HSE06+D3 gives Pb16O15S (P1) (no spin) a volume of 19.7 Å³/atom.
DFT-HSE06 gives CuGa5Te8 (P-42m) a calculated least direct gap of 1.10 eV, a calculated band gap with spin-orbit coupling of 0.78 eV, a density of 5.58 g/cm³ and an energy above competing phases of 8 meV/atom.
the study of a defect (r²SCAN, against HSE06's band edges, with one trapped carrier's self-interaction removed) gives an Al-for-Ti substitution in Ti7Sn3O20 (Cmmm) a dopant's formation energy in mid-gap of 0.19 eV.
DFT-r2SCAN predicts that Ba2Ru3O8 (C2/m) has a volume of 15.0 Å³/atom.
DFT-r2SCAN predicts that a (101) slab of UPtZn (Pnma) has a work function of 3.77 eV.
DFT-r2SCAN gives a (100) slab of Ba(O2)2 (C2/c) a work function of 4.45 eV.
DFT-PBEsol predicts that La11Au12Bi16As (P1) has a bulk modulus of 69 GPa.
r²SCAN+U predicts that Ni15CoSi8O32 (C2/m) has a magnetic moment of 0.02 μB/atom.
r²SCAN+rVV10 predicts that CaY5Bi6 (C2/m) has a formation energy of -1.10 eV/atom.
r²SCAN+U predicts that CaMnSi2O6 (C2/c) has a bulk modulus of 107 GPa. In experiments on it, the bulk modulus is 97.3 GPa (single crystal, high-pressure single-crystal X-ray diffraction).
DFT-r2SCAN gives Ag2AlBS4 (I-4) a shear modulus of 23 GPa and a Young's modulus of 64 GPa.
DFT-r2SCAN predicts that the (201) surface of Sr8BiAl11O24Se2 (P-4) (remark: perhaps lowered by a distortion) has a surface energy of 1.09 J/m2.